Computed values

When In$_{2}$BSbAs$_{2}$ (Imm2, #44) is calculated with GGA-PBEsol, the lowest optical phonon at the zone centre (negative if imaginary) is 50.41 cm⁻¹. When Hg4Se3Te (P3m1) is calculated with LDA, the volume is 30 Å³ per atom. We ran PET-OMat-S (machine-learned potential) on SnWO$_{5}$ (Pmc2$_{1}$, #26) (biaxially strained by +3% in the (100) plane) and found that its volume is 19 Å³ per atom. We ran PET-OMAD-S (machine-learned potential) on Zn$_{5}$Se$_{4}$Te (I-4m2, #119) (sheared by +1.5% between the [110] and [001] axes) and found that its energy relative to the unstrained cell is 0.620 meV/atom and its shear stress is 0.556 GPa. When Na$_{2}$SeO$_{3}$ (P321, #150) is calculated with GGA-PBEsol, the computed band gap is 4.0 eV. We ran GGA-PBEsol on GeSi$_{3}$O$_{8}$ (C2, #5) (biaxially strained by +2% in the (001) plane) and found that its electron effective mass is 0.62 electron masses. When a two-dimensional structure of HfSn$_{2}$S$_{5}$Se is calculated with r²SCAN (remark: doubtful), the ionization energy is 6.7 eV. We ran GGA-PBEsol on Ca$_{2}$NI (R-3m, #166) and found that its density is 4.154 g/cm³, its mean distance to the nearest neighbour is 2.670 Å, its lattice constant a is 3.761 Å, its lattice constant c is 21.64 Å and its mean distance from the Ca site to its 3 nearest neighbours is 2.477 Å. When it is measured, a = 3.809, c = 21.795 Å.